According to DFT-PBEsol, FePtNi2 (R-3m) has a net magnetization of 1.1 Bohr magnetons per atom.
At the DFT-PBEsol level, Ti3Co3SiGe2 (#189) shows a net magnetization of 0.0 Bohr magnetons per atom.
According to DFT-PBE, Ca2Ni2ZnPb6 (#63) has a net magnetization of 0.0 Bohr magnetons per atom.
According to DFT (r2SCAN), C36 Laves phase TiCo2 (remark: doubtful) has a net magnetization of 0.6 Bohr magnetons per atom.
Experimentally, unstrained Fe0.25Pt0.75 (alloy, Fm-3m) has a saturation moment per atom of 0.94 μB (4.2 K, magnetization). According to LDA (VWN), Pt3Fe (#65) (biaxial ε∥ = +4.5%, (001) plane) has a net magnetization of 1.0 Bohr magnetons per atom.
At the DFT-PBEsol level, Tl2KVF6 (#225) shows a net magnetization of 0.2 Bohr magnetons per atom.
At the rev-vdW-DF2 level, LiTiV2O6 (Cm) shows a net magnetization of 0.3 Bohr magnetons per atom.
At the r²SCAN+rVV10 level, Cr2OTeBr2 (#25) shows a net magnetization of 1.1 Bohr magnetons per atom.
Experimentally, Fe0.5Ni0.5 (alloy, Fm-3m) has a saturation moment per atom of 1.56 μB (single crystal, 300 K, disordered, volume magnetization). At the DFT-PBE level, L10 NiFe (P4/mmm) shows a net magnetization of 1.6 Bohr magnetons per atom.
At the PBE+U level, Gd5Pd3Ni6As7 (#174) shows a net magnetization of 1.7 Bohr magnetons per atom.
At the DFT (r2SCAN) level, L21 FeCo2In (biaxial ε∥ = +3%, (001) plane) shows a net magnetization of 1.4 Bohr magnetons per atom.
In experiments on GdRh (phase not stated) at ambient pressure, the saturation moment per atom is 3.3 μB (4.2 K). At the DFT (r2SCAN) level, GdRh (Pm-3m) (at 4 GPa) shows a net magnetization of 3.5 Bohr magnetons per atom.
According to DFT (LDA), Co7Si4 (#187) ((11-20)-layered antiferromagnetic order) has a net magnetization of 0.0 Bohr magnetons per atom.
At the DFT (LDA) level, Ti4Ir5Ni (#123) (remark: doubtful) shows a net magnetization of 0.0 Bohr magnetons per atom.
At the DFT (r2SCAN) level, Ca3FeN3 (#176) shows a net magnetization of 0.0 Bohr magnetons per atom.
According to PBE+D3(BJ), Fe2PBr (#99) (spin-polarized, FM) has a net magnetization of 1.1 Bohr magnetons per atom.